DFT results

| crystal | space group | case | method | result | measured |
|---|---|---|---|---|---|
| V9W | P21/m | (010) surface, 6.3 Å film | HSE | work function φ 4.99 eV | - |
| CdF2 | P42/mnm | - | SevenNet-0 (machine-learned potential) | cell volume per atom 16.0 Å^3/atom | CdF2 (Fm-3m): volume = 13.03 Å³/atom (diffraction) |
| Mg4CuO5 | I4/mmm | (110) surface plane, 4.2 Å thick film | r²SCAN | conduction band minimum below the vacuum level 4.27 eV | - |
| In2AlTe4 | I-42m | zinc substituting for indium (ZnIn), substituted fraction x = 1/8 | AM05 | density of states N(E) averaged over approximately E_F ± 0.4 eV 0.356 states/eV per atom | - |